Benchmark for β-AlF3

Volume. Calculations give 12.2 Å³/atom with DFT (r2SCAN), 12.2 Å³/atom with PET-MAD-S 1.6 (machine-learned potential) and 12.94 Å³/atom with DFT-PBE. Experiment gives 12.36 Å³/atom (diffraction).